Computed values

Al$_{6}$Fe (Cmcm), short axis b, intermediate axis a, long axis c / DFT (r2SCAN) / cell parameter a: 7.383 Å / unit-cell edge length b: 6.407 Å / lattice constant c: 8.684 Å; vs experiment: a = 7.437 Å (diffraction, on the paper's own axes)
random zinc-blende In0.25Al0.75P alloy / DFT (r2SCAN) / lattice parameter (a): 5.580 Å / mean d(Al-P): 2.381 Å / mean d(In-P): 2.532 Å
wz-AlN:Mg,Zr with 8.33% Mg and 8.33% Zr as percentages of all cation sites, 0 GPa, Al$_{40}$Mg$_{4}$Zr$_{4}$N$_{48}$ quasirandom supercell, single configuration / r2SCAN+rVV10 (remark: not checked against measurements) / a-axis lattice constant: 3.174 Å / c: 5.004 Å
wurtzite-structure AlN with 8.33% of its cation sites occupied by Cr, 0 GPa, Al$_{44}$Cr$_{4}$N$_{48}$ quasirandom supercell, single configuration / DFT (PBEsol) (remark: not checked against measurements) / a-axis lattice constant: 3.128 Å / c: 4.972 Å
rock-salt MgO supercell with 4 of its 16 Mg atoms replaced by Be, epitaxial (111) film, in-plane biaxial strain of -1%, single quasirandom supercell with P1 symmetry, a ≤ b ≤ c in pseudocubic notation / DFT (PBEsol) (remark: not checked against measurements; for one orientation of the dopants) / a-axis lattice constant: 4.139 Å / cell parameter along the b axis: 4.142 Å / lattice constant c: 4.175 Å / cell volume divided by the number of formula units: 17.88 Å³ / max. cell-angle deviation from 90°: 1.9 deg
wurtzite AlN with Ga on 66.7% of the cation sites, stress-free, one quasi-random Ga32Al16N48 cell / hybrid DFT (HSE06) (remark: not checked against measurements) / a-axis lattice constant: 3.156 Å / c: 5.115 Å
Hf$_{0.5}$Zr$_{0.5}$O$_{2}$, polar orthorhombic phase (Pca21), (101) thin film under 0% biaxial strain, one quasirandom Hf$_{16}$Zr$_{16}$O$_{64}$ supercell / DFT (PBEsol) (remark: not checked against measurements) / a-axis lattice constant: 5.242 Å / unit-cell edge b: 5.034 Å / c: 5.055 Å
zinc-blende-type Al$_{0.67}$Sc$_{0.33}$N alloyed with In at a cation fraction of 2.08%, 0 GPa, Al$_{31}$Sc$_{16}$InN$_{48}$ quasirandom supercell, single configuration / DFT-LDA (remark: not checked against measurements) / a-axis lattice constant: 4.507 Å
ScCu2Si2 (I4/mmm) / DFT (r2SCAN) / cell parameter a: 3.802 Å / lattice constant c: 10.016 Å
hexagonal niobium diboride / DFT (r2SCAN) / cell parameter a: 3.1021 Å / lattice constant c: 3.3231 Å; vs experiment: a = 3.089, c = 3.303 Å (AlB2 type (C32), ideal composition, X-ray diffraction)
layered hexagonal GaN doped with 4.17 cat% B, held flat, -3% biaxial strain relative to the wurtzite phase's (0001) plane, one Ga$_{46}$B$_{2}$N$_{48}$ SQS cell / DFT-LDA (remark: not checked against measurements) / a-axis lattice constant: 3.033 Å / c: 5.868 Å
wz-AlN:Ca,Hf with 8.33% Ca and 8.33% Hf as percentages of all cation sites, (0001) thin film under +2% biaxial strain, one quasirandom Al$_{40}$Ca$_{4}$Hf$_{4}$N$_{48}$ supercell / DFT (PBEsol) (remark: not checked against measurements) / a-axis lattice constant: 3.275 Å / c: 4.951 Å